Computed values

C₂H₈N₄O₃ in P2₁/c, at 1.5 GPa | PET-OMat-S+D3(BJ) (machine-learned potential) | cell volume per atom 8.0 A^3/atom; vs experiment: C2H8N4O3 (P21/c) at ambient pressure: volume 8.65 Å³/atom (293 K, diffraction)
ordered VPtS₃Te₀.₅Se₀.₅ in P1, spins ferromagnetic | DFT-r2SCAN (remark: doubtful: it includes the strain energy of another functional's geometry) | ΔEf -0.66 eV/atom
BaTiSe3 in P4mm | DFT-PBEsol | incompressibility 62 GPa
SrCu2O3 in Cmmm, -3% uniaxial strain along [001] | DFT-r2SCAN | lattice parameter a 3.939 Å | unit-cell parameter b 11.55 Å | c lattice constant 3.410 Å | mass density 5.625 g/cm³ | mean nearest-neighbour (NN) spacing 2.015 Å | minimum first-shell coordination distance d_min of Cu 1.893 Å; vs experiment: SrCu2O3 (Cmmm): a = 3.931, b = 11.563, c = 3.493 Å (powder, diffraction, on the paper's own axes)